Simulation summary

Crystal, Symmetry, Theory, Band gap Eg including spin-orbit coupling (r2SCAN) [eV], experiment
Ca4Se3S, No. 13, r2SCAN + SOC, 2.41, -
potassium plumbate, No. 62, r2SCAN + SOC, 1.83, -
K2Cu2ThS4, No. 12, r2SCAN + SOC, 1.28, band gap = 2.17 eV (optical measurement)
Ca3Ge(SO4)2(OH)6·3H2O, P63/mmc, r2SCAN + SOC, 5.54, -
CsAg2NbBr8, No. 2, r2SCAN + SOC, 0.25, -
SrHf(BO3)2, No. 148, r2SCAN + SOC, 5.84, -
La2BiRhO6, P21/c, r2SCAN + SOC, 1.23, -
Sr2GeS4, Ama2, r2SCAN + SOC, 3.05, -
Ca2AlTaO6, No. 12, r2SCAN + SOC, 4.40, -
La2HfO5, Pnma, r2SCAN + SOC, 4.58, -
Li2Cd2O3, No. 12, r2SCAN + SOC, 0.85, -
PtAgTlH6, P312, r2SCAN + SOC, 0.76, -